First-principles data

[PBE+U] K4MgFe3F12 (Cmmm): largest spin moment on one atom = 3.790 μB
[r2SCAN+rVV10] La2FeAlO6 (P4/mmm) (remark: doubtful): largest spin moment on one atom = 2.185 μB
[PBE] ZnMnS2 (P3m1): largest spin moment on one atom = 4.239 μB
[r²SCAN] KV4Ni3O12 (R-3): largest spin moment on one atom = 1.630 μB
[r²SCAN] SrCaMn2O6 (P4/mmm) (remark: not the ground state): largest spin moment on one atom = 2.704 μB
[PBE+U] ScSbNi2O6 (R3): largest spin moment on one atom = 1.770 μB [experiment: ordered moment 1.87 μB (trigonal corundum-related Ni3TeO6 type, for Ni, 1.7 K, neutron powder diffraction)]
[r²SCAN] Na2LiVO3 (Pnnm): largest spin moment on one atom = 1.660 μB
[PBE+U] NaMgVO4 (Cmcm): largest spin moment on one atom = 0.000 μB
[PW91] CoF2 (P42/mnm), biaxial ε_∥ = +1.6%, (001) plane: largest spin moment on one atom = 2.643 μB, energy relative to the unstrained cell = 2.048 meV/atom, mean in-plane stress, positive in tension = 2.039 GPa [experiment: unstrained CoF2 (P42/mnm): ordered moment 2.57 μB (for Co, at a low temperature)]
[HSE06] Co3Ni3Cd2N2 (P4mm): largest spin moment on one atom = 1.666 μB
[r²SCAN] Li2MnGaF7 (Imma): largest spin moment on one atom = 4.610 μB
[PBEsol] MnTe (I-4m2): largest spin moment on one atom = 4.045 μB [experiment: MnTe (NiAs type, P63/mmc): ordered moment 5 μB (for Mn)]